When KBSi2O6 (#19) is calculated with GGA-PBE, the calculated band gap is 5.55 eV.

When LiAlC2O6 (R-3) is calculated with DFT-LDA, the calculated band gap is 4.58 eV.

We ran rSCAN on Ba2ZrSnO6 (P4/mmm) (+1% uniaxial strain along [100], other dimensions held) and found that its calculated band gap is 2.88 eV. In experiments on unstrained BaZr0.5Sn0.5O3 (alloy, Pm-3m), the band gap is 4.2 eV (UV-vis diffuse reflectance at room temperature).

We ran DFT-LDA on Mg2TiGeO6 (#146) (+1.6% uniaxial deformation along [0001], cell otherwise fixed) and found that its calculated band gap is 3.13 eV.

We ran HSEsol on Hg7SeSTe5 (#8) (remark: doubtful: the step to a band edge, which was taken from another method's bands, may not hold here) and found that its calculated band gap is 0.00 eV.

When Ca2CdSb (#38) is calculated with GGA-PBEsol, the calculated band gap is 0.00 eV.

We ran GGA-PBEsol on ZrMnSi2 (#31) and found that its calculated band gap is 0.00 eV.

We ran PBEsol+D3(BJ) on NaSH (Pbcm) and found that its calculated band gap is 3.19 eV.

When monoclinic Li2ZrO3 (C2/c) (+3% biaxial strain in the (001) plane) is calculated with HSE06@PBE, the calculated band gap is 5.84 eV. In the lab, unstrained Li2ZrO3 (C2/c) shows a smallest direct gap of 5.5 eV (powder, UV-vis diffuse reflectance).

When GeSi3C3Sn (#156) is calculated with optB86b-vdW, the calculated band gap is 0.00 eV.

We ran GGA-PBEsol on Pb6C5 (#12) (in the unit cell of Sn6C5) and found that its calculated band gap is 0.00 eV.

When Ta2Cr3CN4 (#38) is calculated with r2SCAN meta-GGA, the calculated band gap is 0.00 eV.

When a sheet of PdTaNbS6 (+1% in-plane biaxial strain) is calculated with PW91, the calculated band gap is 0.00 eV.

We ran PBE+D3(BJ) on Ga6TeS2Se3 (#150) (-1.2% equibiaxial strain in (0001)) and found that its calculated band gap is 1.22 eV.

When In4Al4N5P3 (#6) is calculated with RPBE, the calculated band gap is 0.00 eV.

When HfZr2V2N5 (R-3m) is calculated with GGA-PBEsol, the calculated band gap is 0.00 eV.

When ZnSn5O6 (#99) is calculated with HSE06@PBE, the calculated band gap is 0.95 eV.

We ran revPBE on Ni4N (#215) (in the unit cell of Mn4N) and found that its calculated band gap is 0.00 eV.

When SnSiC2 (#115) is calculated with WC, the calculated band gap is 1.05 eV.

We ran HSE06@PBE on rock-salt NaF (Fm-3m) and found that its calculated band gap is 8.74 eV. In experiments on NaF (Fm-3m), the band gap is 11.6 eV (NaCl structure).

We ran PBEsol+D3 on t-Te and found that its calculated band gap is 0.00 eV. Measurements on it find a band gap of 0.33 eV.

We ran PBE0 on A-type Gd2O3 and found that its calculated band gap is 6.20 eV. Measurements on Gd2O3 (Ia-3) find a band gap of 5.6 eV.

When SnAl (#194) is calculated with r²SCAN+SOC, the calculated band gap is 0.00 eV.

We ran HSE06@PBE on In2GaP3 (#156) (+1% equibiaxial strain in (0001)) and found that its calculated band gap is 1.24 eV.

When Ga2Cu (P-3m1) (on the lattice of Al2Cu) is calculated with MS2, the calculated band gap is 0.00 eV.

We ran GGA-PBE on α-Al2O3 (#167) and found that its calculated band gap is 5.79 eV. As measured, it has a band gap of 8.8 eV (α, direct).

We ran HSE06@PBE on TlNbC2 (#186) and found that its calculated band gap is 0.79 eV.

When Mg3CdZn2S6 (#156) (in the unit cell of Mg3CdZn2Se6) is calculated with HSE06@PBE, the calculated band gap is 2.41 eV.

We ran HSE06@PBE on K2HgO2 (#139) (uniaxial strain ε = +0.5% along [110]) and found that its calculated band gap is 3.58 eV.

When Si6C (#160) (uniaxial strain ε = -2.25% along [11-20]) is calculated with GGA-PBE, the calculated band gap is 0.00 eV.

We ran r2SCAN meta-GGA on YSc2In2N5 (#38) and found that its calculated band gap is 1.00 eV.

We ran r2SCAN meta-GGA on MoV3O8 (C2/m) and found that its calculated band gap is 0.00 eV.